First-principles data

DFT-LDA predicts that HfNbF6 (space group Fm-3m) (remark: doubtful: a missing or small moment may come from starting with too little spin, or none) has an enthalpy of formation of -3.22 eV/atom. r2SCAN meta-GGA predicts that SrZrAs2O8 (space group C2/m) (at 12 GPa) has a calculated Eg^dir of 4.413 eV. DFT-LDA gives Hg4S3Te (space group Amm2) an enthalpy of formation of -0.19 eV/atom. rSCAN gives LiCu3TiTe4 (space group P-43m) (+1.5% biaxial strain in the (111) plane) a calculated band-gap energy of 1.17 eV. As measured, unstrained LiCu3TiTe4 (P-43m) has a band gap of 1.34 eV (powder, diffuse reflectance). HSE06+D3(BJ) gives HgSbS3 (space group Cmc21) an average volume per atom of 22.4 Å3/atom. PET-OMAD-S (machine-learned potential) gives Ni5Al3 (space group Cmmm) an average volume per atom of 11.3 Å3/atom. PBE0-1/3 gives GaAl2As3 (space group P3m1) (+2% biaxial strain in the (10-10) plane) a calculated Eg^dir of 2.959 eV. r²SCAN+D4 predicts that HgTe (space group Pnma) has an average volume per atom of 33.8 Å3/atom. In experiments on HgTe (F-43m), the volume is 33.85 Å³/atom (diffraction). DFT-LDA predicts that SrZnGa2Sn (space group Imm2) has an average volume per atom of 21.4 Å3/atom. PET-OMat-S (machine-learned potential) predicts that Ga2AlB2P5 (space group R3m) has an average volume per atom of 17.0 Å3/atom. DFT (PBEsol) gives TiO2 (space group Fd-3m) a frequency of the lowest Γ-point optical mode (negative values denote imaginary frequencies) of -116.7 cm⁻¹. DFT (PBEsol) predicts that Mg3Hf4Zr2 (space group P-1) has an isotropic aggregate VP of 4.225 km/s, a polycrystalline transverse sound velocity of 2.471 km/s and an elastic-constant Debye temperature TD of 290.1 K. DFT-LDA gives CaZn4Te5 (space group I-4m2) a hole effective mass (harmonic mean over directions) of 0.539 m_e. SevenNet-l3i5 (machine-learned potential) predicts that Ti2CoSi (space group F-43m) (on the lattice of Ti2CoGa) has a frequency of the lowest Γ-point optical mode (negative values denote imaginary frequencies) of 64.80 cm⁻¹. DFT (PBEsol) predicts that MgSnSe3 (space group R-3) has a Voigt–Reuss–Hill shear modulus of 21.18 GPa, a Young's modulus (Voigt–Reuss–Hill average) of 56.71 GPa, a single-crystal elastic constant C11 of 96.73 GPa, a single-crystal elastic constant C12 of 50.49 GPa and a single-crystal elastic constant C13 of 38.86 GPa. OFR2 predicts that La3Zr2N4 (space group P-3m1) has an enthalpy of formation of -1.58 eV/atom. DFT (PBEsol) gives NiSi (space group Pmmn) (on the lattice of NiAl) a near-Fermi-level density of states (DOS, window half-width ≈ 0.2 eV) of 0.280 states/eV per atom, a ⟨vF⟩ of 4.429 10⁵ m/s, a direction-averaged ωp of 3.887 eV and a mean ρ0 × λ over crystal directions of 18.01 10⁻¹⁶ Ω m². Experiment gives unstrained NiSi (Pnma) a plasma energy of 3.8 eV (Drude fit to optical constants). DFT-LDA gives MnIn (space group P6/mmm) a net spin moment of 1.45 μ_B/atom. DFT (PBEsol) predicts that ScIn2AlO6 (space group C2/m) has an enthalpy of formation of -2.43 eV/atom. HSE06 hybrid DFT gives BaCdSe2O6 (space group R-3) a calculated band-gap energy of 5.40 eV. DFT (PBEsol) gives TaNb2Mo2Rh (space group I4mm) (at 12 GPa) an average volume per atom of 15.4 Å3/atom. r2SCAN meta-GGA gives BaBeSnO4 (space group Cm) a ρ of 4.894 g cm⁻³, an average nearest-neighbor distance ⟨dNN⟩ of 1.808 Å, a lattice constant a of 9.199 Å, a unit-cell edge length b of 5.610 Å, a c lattice constant of 5.263 Å and a cell angle beta (conventional cell) of 124.7 °. rev-vdW-DF2 predicts that NaIn2GaI4 (space group P2/m) (+1.5% uniaxial strain along [001]) has a strain energy Es of 0.351 meV/atom and a σ_uniaxial (tensile > 0) of 0.200 GPa. DFT-LDA gives Ta2W2Mo (space group C2/m) a near-Fermi-level density of states (DOS, window half-width ≈ 0.2 eV) of 0.470 states/eV per atom. BEEF-vdW predicts that MgAl2Te4 (space group R-3m) has a single-crystal elastic constant C13 of 4.25 GPa, a single-crystal elastic constant C33 of 17.64 GPa, a single-crystal elastic constant C44 of 0.91 GPa and a Poisson's ratio (Hill) of 0.337. DFT (PBEsol) gives Pb2HgSTe2 (space group Imm2) (remark: without LO-TO splitting) a highest Γ-point phonon frequency of 154 cm⁻¹. HSE06+BSE gives GaSb2O4Br (space group P4/mmm) a median optical transition energy of 5.538 eV. HSE06 hybrid DFT gives SrAl2O4 (space group Pnma) (at 10 GPa) an average volume per atom of 9.6 Å3/atom. As measured, SrAl2O4 (P21) at ambient pressure has a volume of 13.71 Å³/atom (diffraction). DFT (PBEsol) predicts that Ti3Au (space group P4/mmm) (+2% biaxial strain in the (001) plane, other dimensions held) has a near-Fermi-level density of states (DOS, window half-width ≈ 0.2 eV) of 1.046 states/eV per atom, a ⟨vF⟩ of 2.044 10⁵ m/s, a strain energy Es of 11.15 meV/atom and a ⟨σ∥⟩ (tension positive) of 5.166 GPa. optB88-vdW predicts that HfAu5Al4 (space group P4/mmm) (remark: doubtful: it includes the strain energy of another functional's geometry) has an enthalpy of formation of -0.35 eV/atom. PET-MAD-S 1.6 (machine-learned potential) gives Ti3Ru2Cu (space group P4/mmm) a single-crystal elastic constant C44 of 67.72 GPa, a Poisson's ratio (Hill) of 0.289, an isotropic aggregate VP of 5.424 km/s, a polycrystalline transverse sound velocity of 2.955 km/s and an elastic-constant Debye temperature TD of 402.3 K. DFT (PBEsol) gives InGaO3 (space group R3c) (-0.75% biaxial strain in the (0001) plane) a frequency of the lowest Γ-point optical mode (negative values denote imaginary frequencies) of 134.6 cm⁻¹, a mean κ_lat (T = 300 K) of 11.28 W m⁻¹ K⁻¹, a κ_lat ⊥ c at room temperature of 11.12 W m⁻¹ K⁻¹, a κph ∥ c at room temperature of 11.61 W m⁻¹ K⁻¹ and an average lattice thermal conductivity of the isotopically pure crystal at room temperature of 11.31 W m⁻¹ K⁻¹.